Simulation summary

| Formula | Symmetry | Case | experiment | Method | Remark | Result |
|---|---|---|---|---|---|---|
| PdCuSbO | No. 129 | - | - | DFT (r2SCAN) | - | enthalpy of formation -0.35 eV atom⁻¹ |
| Ta3Pd | No. 65 | - | - | DFT (r2SCAN) | without LO-TO splitting | highest Γ-point phonon frequency 180 cm-1 |
| CaSn2Te3 | No. 164 | - | - | DFT (r2SCAN) | - | lowest zone-centre optic mode frequency (negative when imaginary) 33.09 cm-1 |
| La4Sc | No. 166 | - | - | r2SCAN+SOC | - | DOS within ~0.2 eV of E_F 1.498 states/eV per atom |
| L12 TiPt3 | No. 221 | under 12 GPa pressure | TiPt3 (Pm-3m) at ambient pressure: volume = 14.80 Å³/atom (diffraction) | PET-OMat-S (machine-learned potential) | - | volume 14.7 Å^3/atom |
| Ta2Au | No. 140 | - | - | DFT (r2SCAN) | - | DOS within ~0.2 eV of E_F 0.667 states/eV per atom; isotropically averaged Drude plasma energy 3.542 eV; bare in-plane plasma frequency ω_p,ab 3.079 eV; intraband plasma energy for polarisation parallel to the c axis 4.321 eV; direction-averaged ρλ 16.67 10⁻¹⁶ Ω m²; resistivity–mean free path product in the basal plane 21.21 10⁻¹⁶ Ω m² |
| NbPt6Ga | P4/mmm | - | - | WC | - | DOS within ~0.2 eV of E_F 0.338 states/eV per atom |
| SiGe3S6Se2 | No. 1 | - | - | optB88-vdW | doubtful: it relaxed to a cell whose proportions differ from the given one's by over 8% | electron band mass 0.67 mₑ |